Computed values

formula & space group & method & average volume per atom [Å³/atom] & expt. \\
\hline
Bi₂Te₃ & R-3m, no. 166 & r2SCAN+rVV10 & 35.1 & volume = 33.95 Å³/atom (diffraction) \\